First-principles data

PBE+U gives Ni5TlF12 in Cmmm a largest spin moment on one atom of 1.840 μB. PBE gives brookite TiO2 in Pbca (+0.8% biaxial strain in the (010) plane) a longest distance from O to its first shell of neighbours of 2.103 Å and a strain normal to the (010) plane of -0.814 %. PBEsol predicts that BaCl2 in Pnma has a density of 4.085 g/cm³, a mean distance to the nearest neighbour of 3.079 Å, a lattice constant a of 7.761 Å, a lattice constant b of 4.675 Å, a lattice constant c of 9.331 Å and a mean distance from the Cl site to its first shell of neighbours of 3.383 Å. Experiment gives it a density of 3.9 g/cm³ (298 K) and a = 7.878, b = 4.731, c = 9.415 Å (diffraction, on the paper's own axes). MACE-MPA-0 (machine-learned potential) gives LiNaO₆Ta₂ in No. 146 (+1.5% uniaxial strain along [0001]) a volume of 11.8 Å³/atom. r2SCAN+D3(BJ) gives O₈TiZr₃ in No. 25 (remark: doubtful: it includes the strain energy of another functional's geometry) a formation energy of -3.60 eV/atom. PET-MAD-S 1.6 (machine-learned potential) predicts that Cd₂InN in No. 63 (remark: doubtful: it relaxed to a cell whose proportions differ from the given one's by over 8%; without LO-TO splitting) has a highest zone-center phonon frequency of 463 cm-1. PET-OMat-S (machine-learned potential) gives YSc2Al3N6 in Cm a bulk modulus of 167 GPa. PBE gives AuSbTe₂ in No. 160 (-1% biaxial strain in the (0001) plane) a strain normal to the (0001) plane of 1.494 %.